Crystal  Symmetry  Case  Functional  Remark  Result  experiment
Sc3Zr3Si2P4S24Cl  No. 1  -  diffusion Monte Carlo on cohesion (with LDA's fixed nodes)  -  diffusion Monte Carlo cohesive energy 4.43 eV per atom  -
NbZn2  No. 65  -  the learned potential PET-MAD, at its own relaxed structure and not DFT's  -  equilibrium volume predicted by a machine-learned interatomic potential 15.29 Å^3/atom; MLFF-predicted E_form after MLFF relaxation -0.183 eV per atom; formation energy with respect to competing phases, with relaxations and energies from the same ML interatomic potential 71 meV atom⁻¹  NbZn2 (P63/mmc): volume 15.02 Å³/atom (diffraction)
Li6Tc3N6HF2  P63/mcm  -  HSE06  -  formation enthalpy -0.88 eV per atom  -
CoTi7N8  No. 225  double counting: fixed, bands: pbesol, kelvin: 600  PBEsol+DMFT at 600 K with a fixed double counting, paramagnetic  -  gap in the paramagnetic DMFT spectral function 0.0 eV; largest persistent on-site moment along one axis in the paramagnetic DMFT solution 1.93 μ_B; largest instantaneous local magnetic moment along one axis from DMFT 2.09 μ_B  -
Li2FeGe  F-43m  -  r2SCAN  -  formation enthalpy -0.14 eV per atom  -
CuAgBi  No. 1  -  r²SCAN+rVV10  -  theoretical density 9.92 g/cm³; decomposition energy ΔEd (compound minus competing phases) 37 meV atom⁻¹; cohesive energy 3.25 eV per atom; N(EF) 0.26 per eV per atom  -
SrGe4  No. 166  -  r²SCAN+rVV10  -  bulk elastic modulus 59 GPa  -
Cr5Co11Ga8  No. 111  double counting: fixed, kelvin: 600  PBEsol+DMFT at 600 K with a fixed double counting, paramagnetic  -  gap in the paramagnetic DMFT spectral function 0.0 eV; DMFT persistent local moment 2.10 μ_B; DMFT instantaneous local magnetic moment 2.78 μ_B  -
La2NiO4(112)  No. 138  -  r²SCAN+U  -  specific surface energy 1.10 J/m^2  -
Pt2Al3Si  No. 51  -  r2SCAN  -  modulus of elasticity in shear 39 GPa; Young's modulus (Y) 109 GPa  -
Ca2VMoN4  No. 194  double counting: fixed, bands: r2scan, kelvin: 600  r²SCAN+DMFT at 600 K with a fixed double counting  -  proportion of states on the magnetic ions at the poorer edge of the DMFT band gap, defined as 0 if the gap is absent or set by a broad band 0.00 %  -
Zr2FeN  No. 11  -  r2SCAN  the magnetic order is undecided  max. atomic moment 2.65 μ_B; saturation magnetization 0.36 T; magnitude of the spin polarisation P at the Fermi energy 26 %  -